crystal; space group; method; remark; computed bandgap energy [eV]; expt.
Bi(TeO3)I; P21/c; HSE06 hybrid DFT; -; 3.43; -
Ba2HfSnS6; P21/c; HSE06 hybrid DFT; -; 1.36; -
Tl2SiO5; C2/c; r2SCAN meta-GGA; -; 0.77; -
Bi12PdTa3O27F; P1; HSE06 hybrid DFT; -; 2.25; -
InSe; P-3m1; HSE06 hybrid DFT; -; 0.99; InSe (phase not stated): band gap = 1.26 eV (direct)
TaSbO4; P21/c; HSE06 hybrid DFT; -; 4.27; TaSbO4 (Pna21): band gap = 3.7 eV (powder, diffuse reflectance)
ZnPtSe2; P42/mmc; r2SCAN+rVV10; -; 0.50; -
CsPrPdO3; C2/m; HSE06 hybrid DFT; 4f levels left out; 2.23; -
Hf9N10; P-1; r2SCAN meta-GGA; -; 0.00; -
Zn2SnGeP4; I-4; HSE06 hybrid DFT; -; 1.88; -
Ta2O5; P42/mmc; r2SCAN meta-GGA; -; 2.70; Ta2O5 (Amm2): band gap = 4.0 eV (powder, diffuse reflectance)
Ba3Cd2As2S2; R-3m; DD-RSH-CAM with spin-orbit coupling; -; 1.69; -
Tl2Se; P63/mmc; HSE06 hybrid DFT; -; 0.00; -
KBa5B3O9Te; I4/mcm; HSE06 hybrid DFT; -; 2.25; -
AlNaTeS; C2/c; evGW0; -; 4.04; -
PbRb2Br4; Pbca; DD-r2SCANH with spin-orbit coupling; -; 3.91; -
GdRbO2; R-3m; HSE06 hybrid DFT; -; 4.96; -
CoSn3Br3; P21/m; HSE06 hybrid DFT; -; 0.00; -
H3O5LiS; Pna21; HSE06 hybrid DFT; -; 7.69; -
SbB4As3O16; R3; an optimally tuned hybrid with spin-orbit coupling; -; 6.96; -
AlGa3Sm4Sr4O16; C2; r2SCAN meta-GGA; 4f levels left out; 4.41; -
Be5Cd2Te7; I-4m2; r2SCAN+rVV10; -; 1.93; -
Ti3O4; Pm-3m; r2SCAN+rVV10; -; 0.00; -
SrO2; I4/mmm; MS2; -; 3.63; -
Fe-microcline (FeKSi3O8); -; r2SCANh; -; 4.36; -
SnCsBr3; Pnma; r2SCAN+rVV10; -; 2.91; -
Ti2PtO6; P42/mnm; r2SCAN+U; -; 1.07; -
Gd4VO4Se3; P2/m; HSE06 hybrid DFT; -; 2.16; -
Mg2CdZnTe4; I-4; r2SCAN meta-GGA; -; 2.22; -
BeScB3O7; C2221; HSE06 hybrid DFT; -; 6.24; -
ZrHf4N4; I4/m; r2SCAN meta-GGA; -; 0.00; -
AlGa3In2As6; P1; HSE06 hybrid DFT; -; 1.27; -